Computed values

CoNi3Si8 (Pmmm) by RPBE → computed band gap 0.00 eV
hexagonal HfTaWC (#187) by LAK → computed band gap 0.00 eV
Al2PAs (Pmm2) by DFT-LDA → computed band gap 1.28 eV
monoclinic PtP₂ (#15) by HSE → computed band gap 0.66 eV
monoclinic OsSbS (#14) by HSE → computed band gap 1.92 eV; vs lab value: band gap = 1.2 eV (powder, 300 K, handbook value)
monoclinic SnSi₃O₈ (#12) by HSE06@PBE → computed band gap 5.04 eV
Cd2Zr2P3Cl3 (C2/m), +2% uniaxial strain along [001] by DFT-LDA → computed band gap 0.60 eV
La2ScGaO6 (P-6m2) by HSE → computed band gap 4.60 eV